Crystal	Symmetry	Method	Result	measured
Ca2Au2In	P4/mbm	DFT (r2SCAN)	shear elastic modulus 19 GPa; E 52 GPa	-
lithium copper oxide LiCuO	I4/mmm, tetragonal	hybrid DFT (HSE06)	computed band-gap energy 2.26 eV	-
Sr2Fe3O6Cl	P-42_1m, tetragonal	DFT (r2SCAN)	net magnetization 0.00 μ_B/atom	-
lithium manganese arsenide LiMnAs	P4/nmm, tetragonal	r²SCAN+rVV10	maximum atomic magnetic moment μ_max 4.01 Bohr magnetons; magnetisation μ0M 0.00 T; energy by which FM order is favored over the best competing order -435.5 meV per magnetic atom	ordered moment 3.72 μB (tetragonal, antiferromagnetic, for Mn, 1.6 K, neutron powder diffraction)